Simulation summary

As measured, unstrained CSZr2 (211 MAX phase, hexagonal, P63/mmc) has a band gap of 0 eV (metallic, no gap). According to r2SCAN, CSZr2 MAX phase ((10-10) plane strained biaxially by +1.5%) has a calculated energy gap of 0.0 eV.
According to TM, TiZrGe in P4/nmm has a calculated energy gap of 0.0 eV.